Compound	Space group	System	Theory	Remark	Result	measured
ordered Hf0.5Zr0.5	#187	ε_biax = -4.5% in the (0001) plane	PBEsol	-	density of electronic states g(E) within roughly 0.2 eV on either side of the Fermi level 1.036 states/eV per atom; mean Fermi velocity ⟨v_F⟩ 3.173 10⁵ m/s; strain energy per atom 51.76 meV per atom; mean in-plane stress (negative in compression) -8.172 GPa	-
NbBa2YO6	#123	-	r2SCAN	-	volume per atom 15 Å³/atom	NbBa2YO6 (Fm-3m): volume 14.99 Å³/atom (diffraction)
SnRh2	#62	+1% [010] uniaxial strain	PBE	-	density of electronic states g(E) within roughly 0.4 eV on either side of the Fermi level 0.790 states/eV per atom; strain energy per atom 0.449 meV per atom; uniaxial stress (tension positive) 1.056 GPa	-
NiTa2O6	P42/mnm	no spin	PBE	doubtful: it includes the strain energy of another functional's geometry	E − E(FM start) 800.1 meV per Ni atom	-
Cu2AuI3	#156	+1.2% [11-20] uniaxial strain	PBE+D3(BJ)	doubtful: the differences between the cells may be largely numerical noise or rounding	effective mass of electrons 0.11 mₑ	-
PbZrMn2O6	#146	lattice fixed to that of Mn2ZrSnO6	PBEsol	-	mean nearest-neighbour distance 2.005 angstrom; avg. NN distance at the Pb site (6 neighbors) 2.522 angstrom	-
VTiSi2	#47	-	RPBE	-	density of electronic states g(E) within roughly 0.2 eV on either side of the Fermi level 0.687 states/eV per atom	-
Mo2SSe3	P-3m1	P-3m1 order with 5% unlike pairs	PBE+D3(BJ)	-	volume per atom 19 Å³/atom	-
SiC2O6	#21	-	PBEsol	-	volume per atom 10 Å³/atom	-
SrGa2ZrO6	R32	-	PBEsol	-	theoretical minimum direct band gap 3.270 eV	-
CuAuCs6O2	#187	-	PBEsol	doubtful	c 6.963 angstrom	-
ScSb3Se3Te3	R3m	-	PET-OMat-S+D3(BJ) (machine-learned potential)	-	E_form -0.5 eV/atom	-
ordered Ge0.25Si0.75	#187	ε_biax = +0.75% in the (11-20) plane	GFN1-xTB (tight binding)	-	volume per atom 23 Å³/atom	-
TiSeTe	-	atomically thin sheet, lattice fixed to that of HfSeTe	PBEsol	doubtful	electron work function 5.0 eV	-
ilmenite FeTiO3	-	ε_biax = +2.4% in the (0001) plane	MACE-MPA-0 (machine-learned potential)	-	volume per atom 11 Å³/atom	unstrained FeTiO3 (R-3): volume 10.53 Å³/atom (diffraction)
epsilon-InSe	-	-	PBE+D4	-	volume per atom 29 Å³/atom	-